Calculated properties

When rhombohedral GaInN<sub>2</sub> in R-3m is calculated with r2SCAN, the lattice constant a is 3.143 Å, the lattice constant c is 15.48 Å, the density is 7.997 g/cm³, the mean distance to the nearest neighbour is 2.194 Å, the shortest distance from In to its first shell of neighbours is 2.298 Å and the longest distance from In to its first shell of neighbours is 2.298 Å.
We ran r2SCAN on tetragonal Ga<sub>2</sub>Se<sub>2</sub>Te in I4<sub>1</sub>md and found that its lattice constant a is 7.342 Å, its lattice constant c is 10.82 Å, its density is 4.837 g/cm³, its mean distance to the nearest neighbour is 2.454 Å, its shortest distance from Se to its first shell of neighbours is 2.425 Å and its longest distance from Se to its first shell of neighbours is 2.474 Å. When it is measured, a = 7.261, c = 10.72 Å (diffraction).